crystal  space group  case  functional  incompressibility [GPa]  lab value
Y4HfNi5  P4/mmm, no. 123  -  MACE-MPA-0 (machine-learned potential)  84  -
BaSbAsO6  P312, no. 149  -  MACE-MPA-0 (machine-learned potential)  92  -
BaCaY4O8  F-43m, no. 216  -  r2SCAN meta-GGA  115  -
CrCo7  P-6m2  -  MEAM (force field)  201  -
Na2WF6  Immm, no. 71  -  r2SCAN meta-GGA  67  -
FeNiSi  P63/mmc, no. 194  -  DFT (PBEsol)  208  -
Au4Ga3Bi3  P3m1  on the lattice of Au4Ga3Sb3  r2SCAN meta-GGA  106  -
Mg4La2AuAg  Amm2, no. 38  Amm2 ordering, 44% unlike pairs  PET-OMat-S (machine-learned potential)  48  -
Fe2Co9Pd  P3m1  -  MACE-MPA-0 (machine-learned potential)  171  -
Sr2CaBr6  C2/m  -  PET-OMat-S+D3(BJ) (machine-learned potential)  20  -
TiPd2O6  P-31m, no. 162  constrained to the ZrPd2O6 lattice  vdW-DF  123  -
Mn4GaAlN2  P-6m2, no. 187  -  PET-OMat-S (machine-learned potential)  151  -
Zr4Pd5In  P4/mmm, no. 123  -  DFT (PBEsol)  135  -
Ag4SnGeSe2Te4  Cm, no. 8  -  PET-MAD-S 1.6 (machine-learned potential)  42  -
CsCl-type NpSe  -  -  DFT (PBEsol)  95  NpSe (Fm-3m): bulk modulus = 60 GPa
Hg2MgSeTe2  P3m1, no. 156  -  PET-OMat-S (machine-learned potential)  36  -
Zr3Ru4Ge4  Immm, no. 71  -  PET-OMAD-S (machine-learned potential)  178  -
RbNa2P  Pmmn, no. 59  -  PET-OMat-S (machine-learned potential)  15  -
Co5Al2In  Cmmm, no. 65  -  PET-OMat-S (machine-learned potential)  158  -
Ag2CdGeS3Te  P1, no. 1  -  PET-OMAD-S (machine-learned potential)  42  -
Cs2K2HgSb2  R-3m, no. 166  -  r2SCAN meta-GGA  12  -
NaVO2  P2/c, no. 13  -  SevenNet-0 (machine-learned potential)  100  -
Na6O2ClBr  Cmmm, no. 65  -  DFT (PBEsol)  35  -
Sr2CuO2I  R-3m, no. 166  -  DFT (PBEsol)  50  -
ZnSnO3  R32  -  rigid-ion Morse (force field)  160  -
Ag6CdGa  P4/mmm, no. 123  -  r2SCAN meta-GGA  98  -
Mn2Ti2CSi2  I4/mmm, no. 139  -  PET-OMat-S (machine-learned potential)  165  -
Mn2Au4Ag3  C2/m, no. 12  -  PET-OMat-S (machine-learned potential)  106  -
BaZnGe2O6  R-3, no. 148  -  MACE-MPA-0 (machine-learned potential)  100  -
HfPd9Ga2  P4/mmm, no. 123  constrained to the HfPd9Sn2 lattice  r2SCAN meta-GGA  127  -
Ag2ZnSiS2Te2  Cm, no. 8  -  PET-MAD-S 1.6 (machine-learned potential)  50  -
β1-Ni3Si  -  -  rev-vdW-DF2  221  -